Simulation summary

- rhombohedral Lu3AlO6 (#148): an estimate of Ce³⁺'s light (PBEsol ΔSCF and a learned potential's force constants, scaled to measurement) estimated energy of Ce³⁺'s 5d-4f emission 2.97 eV
- Cs2Sr2HfTi2O8F2 (Fmm2): r²SCAN+rVV10 volume 14.9 Å³/atom